Simulation summary

Compound; Space group; expt.; Functional; Remark; Formation energy from the elements [eV per atom]
tetragonal Hf2Au; I4/mmm; -; HSE06+D3; -; -0.47
monoclinic Na2In2GeS6; Cc; -; vdW-DF-cx; -; -0.77
cubic cobalt(II) oxide; Fm-3m; formation enthalpy = -237.9 kJ/mol (cubic, 298.15 K); revTPSS; -; -0.71
cubic Co2TiSi; Fm-3m; formation enthalpy = -245 kJ/mol, or -0.636 eV per atom (give or take 0.018, at 298 K, by direct synthesis calorimetry); PBE0; -; -0.72
B1 yttrium antimonide; -; formation enthalpy = -50 kcal/mol (NaCl type); BLYP; -; -1.20
orthorhombic perovskite terbium scandate; -; -; vdW-DF-cx; -; -3.72
orthorhombic RbCuZrSe3; Cmcm; -; LAK; -; -1.29
tetragonal CsInCl3; I4/m; -; BEEF-vdW; -; -1.64
hexagonal Hg3AsS4Br; P63mc; -; B3LYP; it relaxed far from the starting structure; -0.20
half-Heusler MnNiSb; F-43m; -; RPBE; -; -0.23
cubic perovskite cesium calcium chloride; Pm-3m; -; BEEF-vdW; -; -2.50
pyrochlore lanthanum zirconate; -; formation enthalpy = -4102 kJ/mol (powder, 298 K, high-temperature oxide melt drop solution calorimetry); MS2; -; -3.61